First-principles data

When Ge2PbSi [Pmm2] ((001)-plane biaxial strain: -1.5%) is calculated with HSE06 hybrid DFT, the atomic volume is 25.6 Å3/atom. When Ca4SeSr2Te5 [C2/m] ([010] axis strained uniaxially by +2%) is calculated with HSE06 hybrid DFT, the calculated bandgap is 2.32 eV. We ran PET-OMat-S (machine-learned potential) on Fe2RuMn3Ni2 [R3m] and found that its K0 is 135 GPa. When Ta5Mo [Cmmm] (at 4 GPa) is calculated with r2SCAN-L, the D(E) averaged from about 0.2 eV below to about 0.2 eV above EF is 1.117 states/eV per atom. When Zr5Mn3 [P4/mmm] is calculated with r2SCAN meta-GGA (remark: doubtful: it includes the strain energy of another functional's geometry), the formation enthalpy is 0.13 eV atom⁻¹. We ran DFT-LDA on GeNiPd [P4/nmm] and found that its formation enthalpy is -0.51 eV atom⁻¹. When Pb2S6SnZn3 [P3m1] is calculated with r2SCAN meta-GGA (remark: doubtful: it relaxed to a cell whose proportions differ from the given one's by over 8%), the effective mass of electrons is 0.23 m0. We ran DFT (PBEsol) on Hg4SSe2Te [P-4m2] and found that its atomic volume is 29.4 Å3/atom. When Ba3O2P2S6 [P-3m1] is calculated with r2SCAN meta-GGA, the calculated smallest valence-to-conduction band gap at the same k-point is 2.475 eV. When BaO6SrZn4 [C2/m] is calculated with evGW0@PBEsol, the calculated bandgap is 2.92 eV. When CaGe2O6Zn [R-3] is calculated with r2SCAN meta-GGA, the K0 is 123 GPa. When Bi2NiZr6 [P-62m] is calculated with r2SCAN meta-GGA, the D(E) averaged from about 0.2 eV below to about 0.2 eV above EF is 0.702 states/eV per atom. When beta-MnO2 ((001)-plane biaxial strain: +1.5%) is calculated with r2SCAN meta-GGA, the largest local spin magnetic moment μ_spin is 2.406 Bohr magnetons, the total energy per atom referenced to zero strain is 5.858 meV per atom and the average in-plane normal stress (+ tensile, − compressive) is 6.676 GPa. As measured, unstrained MnO2 (P42/mnm) has an ordered moment of 2.34 μB (for Mn). When Li6Pd [R-3m] is calculated with DFT (PBEsol), the formation enthalpy is -0.14 eV atom⁻¹. When MgDy2S3 [P-3m1] is calculated with PET-OMat-S (machine-learned potential), the atomic volume is 20.1 Å3/atom. When MgPbSnTe3 [P3m1] is calculated with r2SCANh, the calculated smallest valence-to-conduction band gap at the same k-point is 1.106 eV. When C [C2/m] is calculated with r2SCAN meta-GGA, the avg. NN distance at the C site (4 neighbors) is 1.548 angstrom. We ran HSE06+D3(BJ) on S2Te4Ti2W [P3m1] and found that its calculated bandgap is 0.00 eV. We ran HSE06 hybrid DFT on ordered W0.75Mo0.25O3 [I4mm] (at p = 6 GPa) and found that its unit-cell parameter a is 7.420 angstrom, its unit-cell edge length c is 7.799 angstrom, its crystal density is 6.493 g cm⁻³, its mean NN distance is 1.800 angstrom, its smallest first-neighbour distance of molybdenum is 1.703 angstrom and its d_max from Mo to its first coordination shell is 1.869 angstrom. We ran r2SCAN meta-GGA on CrO6RuTl [P-31m] and found that its atomic volume is 11.7 Å3/atom. We ran SCAN on C10HgMn2O10 [P-1] and found that its calculated smallest valence-to-conduction band gap at the same k-point is 3.147 eV. When LaSc4Zn [Pmma] is calculated with DFT (PBEsol), the atomic volume is 24.7 Å3/atom. We ran r2SCAN meta-GGA on MoNb4Ta2 [C2/m] (at p = 9 GPa) and found that its d_max from Ta to its first coordination shell is 3.303 angstrom and its volume strain εV is -4.190 %. We ran PBEsol+DMFT on AgNbSi2 [P4/nmm] and found that its highest long-lived on-site d-electron moment in the paramagnetic (PM) phase is 0.057 Bohr magnetons, its largest unscreened (instantaneous) d-shell local moment is 1.705 Bohr magnetons and its quasiparticle mass renormalization is 1.064. When BaCaFeS6Sr [P42/mmc] is calculated with SOGGA (remark: doubtful: it includes the strain energy of another functional's geometry), the formation enthalpy is -1.12 eV atom⁻¹. We ran rVV10 on tetradymite-type Bi2SeTe2 ([11-20] axis strained uniaxially by +3%) and found that its total energy per atom referenced to zero strain is 4.423 meV per atom and its tension-positive uniaxial stress is 1.371 GPa. When CCu2Ta2 [R-3m] is calculated with DFT (PBEsol), the single-crystal elastic constant C33 is 263.9 GPa, the single-crystal elastic constant C44 is 93.09 GPa, the Poisson's ratio (Voigt–Reuss–Hill average) is 0.320, the polycrystalline P-wave velocity is 4.872 km s⁻¹, the vt (polycrystal) is 2.505 km s⁻¹ and the Debye temperature from elastic constants is 352.1 K. When Sc4SeTe2 [R-3m] (+1% biaxial strain in the (11-20) plane) is calculated with DFT (PBEsol), the strain along the (11-20) plane normal is -0.739 %. We ran DFT-LDA on HfS6SnTi [R-3] (remark: doubtful: the gap is so narrow that the bands may be crossed or inverted) and found that its calculated smallest valence-to-conduction band gap at the same k-point is 0.618 eV. We ran GLLB-SC on BaCdSeTe [R3m] (in the unit cell of BaSrSeTe) and found that its calculated smallest valence-to-conduction band gap at the same k-point is 2.064 eV. We ran WC on TlScF6 [R-3] (remark: doubtful) and found that its reciprocal of the direction-averaged inverse hole effective mass is 5.232 m0. When In3MnSr [Pm-3m] ([001] axis strained uniaxially by -1%) is calculated with HSE06 hybrid DFT, the calculated bandgap is 0.00 eV.